MnCoGe (space group Pnma) | LDA | net moment: 1.11 μB per atom [measured: saturation moment per atom = 1.287 μB (orthorhombic TiNiSi-type, literature measurement)]
CsKPH5 (space group Cm) | HSE06 | theoretical band gap: 3.40 eV
BaLa2Ir (space group R-3m), ε_biax = +0.5% in the (0001) plane | HSE06 (remark: doubtful) | mean Fermi velocity: 3.529 10⁵ m/s
TiTaFePt (space group F-43m) | LDA | energy of formation: -0.38 eV per atom
MoSnSe4 (space group Imm2), fixed ZrSnSe4 cell | MS0 | largest spin moment on one atom: 1.752 μB
Na2InBiI6 (space group R3) | PBEsol | theoretical smallest direct gap: 1.356 eV
RbZnInCl6 (space group P312) | PBEsol | bulk modulus: 20 GPa
CaAg2S2 (space group P-3m1) | HSE03 | theoretical smallest direct gap: 1.653 eV | hole mass (harmonic mean over directions): 0.461 m_e | median energy of the optical transitions: 6.162 eV
scheelite-type barium tungsten oxide (space group I41/a), +4.5% shear deformation between [001] and [110] | r2SCANh | theoretical smallest direct gap: 6.128 eV
CaGe4O9 (space group C2) | rigid-ion Morse (force field) (remark: without LO-TO splitting) | top optical phonon: 993 cm⁻¹
Pt2Ni3Sn4 (space group P3m1) | r2SCAN+rVV10 | energy of formation: -0.37 eV per atom
Ta2Fe3Co (space group R-3m), up-up-down spin configuration | MVS | net moment: 0.32 μB per atom